At the PET-OMat-S+D3(BJ) (machine-learned potential) level, the lithium thallium carbide LiTlC (F$\bar{4}$3m) shows a V/N of 14.0 Å^3/atom. At the HSE06+D3 level, rhombohedral elemental selenium (R$\bar{3}$) (under 8 GPa pressure) shows a calculated E$_g$ (direct) of 1.716 eV. In the lab, Se (P3221) at ambient pressure shows a smallest direct gap of 1.95 eV (at an unstated temperature). At the DFT-PBEsol level, the cadmium manganese chromium selenide CdMnCr$_4$Se$_8$ (F$\bar{4}$3m) (in the MgMnCr$_4$Se$_8$ lattice) shows a total magnetic moment per atom of 1.21 μB/atom. At the optB88-vdW level, the Ca-Zn-In compound Ca$_4$ZnIn (P4/mmm) shows a near-Fermi-level density of states (DOS, window half-width ≈ 0.2 eV) of 0.765 states/eV per atom. At the MACE-MPA-0 (machine-learned potential) level, half-Heusler NaCdAs shows a G$_H$ of 21.51 GPa, a Hill Young's modulus E$_H$ of 55.26 GPa, an elastic constant C$_{11}$ of 72.33 GPa, an elastic constant C$_{12}$ of 27.96 GPa, an elastic constant C$_{44}$ of 21.07 GPa and a Poisson's ratio (Voigt–Reuss–Hill average) of 0.285. At the DFT-PBEsol level, RbCdYBr$_3$Cl$_3$ (P1) shows a bulk modulus K of 13 GPa. According to N12, Ga$_2$Al$_5$As$_4$Sb$_3$ (R3m) (remark: without LO-TO splitting) has a maximum zone-center phonon frequency (no LO-TO splitting) of 377 cm^-1. According to DFT-PBEsol, VCr3B2 (Fmm2) has a near-Fermi-level density of states (DOS, window half-width ≈ 0.2 eV) of 0.827 states/eV per atom. According to DFT-HSE06, HfTi3Mo2Pt2 (I4mm) has a near-Fermi-level density of states (DOS, window half-width ≈ 0.2 eV) of 0.502 states/eV per atom. At the rVV10 level, trifluorophosphine sulfide (PSF$_3$) (Pmn2$_1$) (under 1.5 GPa pressure) (remark: without LO-TO splitting) shows a maximum zone-center phonon frequency (no LO-TO splitting) of 895 cm^-1. According to HISS, tungsten diboride (WB$_2$) (Cmmm) has a calculated band gap of 0.00 eV. As measured, WB2 (P63/mmc) has a band gap of 0 eV (metallic, no gap). At the DFT-PBEsol level, BiGaO3 (Pcca) (-1.2% uniaxial strain along [001]) shows a wavenumber of the lowest-lying optical phonon at the Brillouin zone centre (negative if imaginary) of 24.15 cm^-1, an ε$_∞$ (isotropic average) of 5.351 and an orientationally averaged refractive index in the long-wavelength limit of 2.313. At the WC level, MgZn$_2$S$_2$Se (P3m1) shows an effective mass of electrons of 0.15 mₑ. At the DFT-PBEsol level, Sn$_3$GeS$_8$ (C2) shows an ε$_∞$ (isotropic average) of 5.947 and an orientationally averaged refractive index in the long-wavelength limit of 2.439. According to DFT-PBEsol, SnSiGe$_2$ (Pm) (under uniaxial strain of +1% in the [010] direction) has a V/N of 25.0 Å^3/atom. At the HSE12s level, the Mg-Hf-Pt-Zn compound MgHfPtZn (F$\bar{4}$3m) (ε$_{biax}$ = -1.5% in the (001) plane) shows a V/N of 16.9 Å^3/atom.